Computed values

[r²SCAN] barium dititanate (C2): atomic volume = 12.8 Å3/atom [experiment: volume = 12.70 Å³/atom (293 K, diffraction)]
[r²SCAN] chalcopyrite MgSnAs2 (I-42d): atomic volume = 27.6 Å3/atom
[r2SCAN+rVV10] In2AlP3 (I-4m2): atomic volume = 23.6 Å3/atom
[r²SCAN] chromium borate (R-3c): atomic volume = 8.6 Å3/atom [experiment: volume = 8.59 Å³/atom (diffraction)]
[r²SCAN] Sr2YO3 (Immm): atomic volume = 15.8 Å3/atom
[r²SCAN] MnAl3 (I4/mmm): atomic volume = 14.4 Å3/atom
[r²SCAN] Sc4In2O9 (P-3c1): atomic volume = 12.0 Å3/atom
[r2SCAN+rVV10] β-gallium nitride: atomic volume = 11.3 Å3/atom [experiment: GaN (P63mc): volume = 11.52 Å³/atom (diffraction)]
[r²SCAN] Ba8Zr3Sb4O24 (I4/mmm): atomic volume = 14.7 Å3/atom
[r²SCAN] Mn5Ge3 (P6_3/mcm): atomic volume = 14.0 Å3/atom
[r²SCAN] Pt2Mo-type VNi2 (Immm): atomic volume = 11.1 Å3/atom [experiment: volume = 11.57 Å³/atom (diffraction)]
[r²SCAN] Li2Sr2Sn3 (Cmcm): atomic volume = 28.3 Å3/atom
[r²SCAN] Hf2ZnN (Cmcm): atomic volume = 15.0 Å3/atom
[r²SCAN] γ-lead orthovanadate: atomic volume = 14.5 Å3/atom [experiment: volume = 16.27 Å³/atom (diffraction)]
[r²SCAN] HfMnGe (Pnma): atomic volume = 16.5 Å3/atom
[r²SCAN] Gd2Mo3O12 (P-421m): atomic volume = 17.4 Å3/atom [experiment: Gd2Mo3O12 (C2/c): volume = 13.74 Å³/atom (300 K, diffraction)]